CsCuS6 [P-1], on the r2SCAN+rVV10 structure | B3LYP (remark: it relaxed far from the starting structure) | calculated least direct gap: 2.40 eV; vs measured: band gap = 2.2 eV
c-BN | PBEsol, at 300 K with vibrations, on the crystal relaxed again in that | volume: 6 Å³ per atom; vs measured: volume = 5.91 Å³/atom (diffraction)
mullite-type BiMn2O5 | BEEF-vdW | isotropic shear modulus: 65.1 GPa | isotropic Young's modulus: 166 GPa | isotropic Poisson's ratio: 0.276 | elastic constant C11: 140 GPa | elastic constant C12: 92.5 GPa | elastic constant C13: 68.5 GPa
spinel ZnCo2O4 | optB86b-vdW | formation energy: -1.4 eV per atom
rock-salt BaSe [Fm-3m] | vdW-DF3-opt2 | TO phonon at Γ: 109 cm⁻¹; vs measured: zone-centre TO phonon = 100 cm⁻¹
Cs2AgBiBr6 [Fm-3m, cubic] | DFT (LDA) | volume: 33 Å³ per atom
FeGe2 [I4/mcm, tetragonal] | DFT-HSE06 | spin moment of Fe: 2.67 μB; vs measured: ordered moment = 1 μB (for Fe, 4.2 K, approximate)
LiLuF4 [I4_1/a, tetragonal] | MS2 | formation energy: -3.7 eV per atom
wolframite InTaO4 [P2/c, monoclinic] | DFT (LDA) | formation energy: -2.7 eV per atom
rocksalt SrO [Fm-3m, cubic] | r2SCAN0 | isotropic shear modulus: 62.2 GPa | isotropic Young's modulus: 154 GPa | isotropic Poisson's ratio: 0.239 | elastic constant C11: 191 GPa | elastic constant C12: 52.0 GPa | elastic constant C13: 52.0 GPa; vs measured: shear modulus = 58.7 GPa, Young's modulus = 143 GPa (cubic, polycrystal, 293 K), Poisson's ratio = 0.235 (isotropic average of measured elastic constants), C11 = 160.1 GPa (cubic, single crystal, 300 K), C12 = 45 GPa (NaCl type, single crystal, 298 K, adiabatic)
Si2ON2 [Cmc2_1, orthorhombic] | r2SCAN+D4 | formation energy: -1.9 eV per atom; vs measured: formation enthalpy = -1.917 eV/atom (sinoite, 298.15 K)
KYbSiS4 [P2_1, monoclinic] | DFT (LDA) (remark: in its own antiferromagnetic order) | magnetic moment: 0.0 μB per atom
LuCo3 [R-3m, rhombohedral] | DFT-PBE | lattice constant a: 4.934 Å | lattice constant c: 24.068 Å; vs measured: a = 4.955, c = 24.101 Å (PuNi3 type, X-ray diffraction)
KCl, at the r2SCAN+rVV10 geometry | DFT-r2SCAN (remark: of the electrons alone, at long wavelengths) | refractive index: 1.51 | birefringence: 0.000; vs measured: refractive index = 1.49 (at 1064 nm)
CaC2 [I4/mmm, tetragonal] | vdW-DF-cx | lattice constant a: 3.827 Å | lattice constant c: 6.361 Å; vs measured: a = 3.89, c = 6.38 Å
B20 PtAl [P213] | DFT-r2SCAN | formation energy: -1.1 eV per atom; vs measured: formation enthalpy = -47.95 kcal/mol (298 K)